DFT results

Ag2HgGeSOTe2 in P1 | DFT-LDA (remark: doubtful: it includes the strain energy of another functional's geometry) | ΔH_f -0.27 eV/atom
La3Co2Ni4 in C2/m, point defect Y_La (site 2 of 2), 1/9 substitution | DFT (PBEsol) | electronic density of states near the Fermi level (within about 0.4 eV) 0.901 states/eV per atom
Mn2AlO6(10-10) surface in P-31m, 16.3 Å slab | optPBE-vdW | electronic density of states near the Fermi level (within about 0.2 eV) 0.406 states/eV per atom | electron spin polarization in an energy window around E_F 98.77 % | maximum local spin moment 2.488 μ_B
Ba2CdH6 in I4/mmm, neutral point defect V_Ba, 45-atom supercell, referenced to the pure elements | AM05 (remark: doubtful: it includes the strain energy of another functional's geometry) | formation energy 5.54 eV
Ca5NbN4F2 in Amm2, neutral point defect V_F, 36-atom supercell, referenced to the pure elements | hybrid DFT (HSE06) (remark: doubtful: it includes the strain energy of another functional's geometry) | formation energy 5.00 eV
Al2PAs in P3m1, neutral point defect As_i, 64-atom simulation cell | TPSSh | calculated highest occupied to lowest unoccupied eigenvalue gap 0.000 eV
RhPt3(11-20) surface in R-3m, 12.4 Å slab | DFT (r2SCAN) | average nearest-neighbor distance 2.665 Å | vertical distance between the film's topmost and bottommost nuclei 10.82 Å | minimum distance between any two atoms 2.561 Å
In4Al3P5Sb2 in Cm, point defect S_Sb (next to 3 Al and 1 In), 1/4 substitution | hybrid DFT (HSE06) | calculated widest band gap in the vicinity of the Fermi level 0.707 eV | calculated highest occupied to lowest unoccupied eigenvalue gap 0.000 eV
PdTe5 in P2/m, (100) surface, 5.1 Å film | hybrid DFT (HSE06) (remark: doubtful: it includes the strain energy of another functional's geometry) | surface energy per unit area 0.32 J/m^2
Nb2PtSi2 in P4/mbm, Au substituting for Pt, 1 in 6 | optPBE-vdW | electronic density of states near the Fermi level (within about 0.4 eV) 0.571 states/eV per atom
ScZnIn2(001) surface in Cmcm, 9.9 Å slab | DFT (r2SCAN) | average nearest-neighbor distance 2.943 Å | vertical distance between the film's topmost and bottommost nuclei 7.815 Å | minimum distance between any two atoms 2.867 Å
Au5Cu3 in P4/mmm | DFT (r2SCAN) | V/N 15.3 Å³/atom
CoCu3Al5 in I-4m2 | DFT (r2SCAN) | calculated bandgap energy 0.00 eV
Cs2KMoBr3Cl3 in Fmm2 | DFT (PBEsol) (remark: doubtful: the cell and its end members may not have kept one structure) | energy of mixing ΔE_mix (reference states: Cs2KMoBr6 and Cs2KMoCl6, both in space group Fm-3m) 2.453 meV per atom
CaSnO3 in R-3, point defect Te_Sn, 1/6 substitution | HISS | calculated widest band gap in the vicinity of the Fermi level 3.354 eV | calculated highest occupied to lowest unoccupied eigenvalue gap 3.354 eV [lab value: undoped CaSnO3 (R-3): band gap 4.4 eV (powder, optical absorption)]
Sc4Rh7Ge6 in Im-3m, Ga substituting for Ge, 1 in 12 | hybrid DFT (HSE06) | substitutional energy 0.36 eV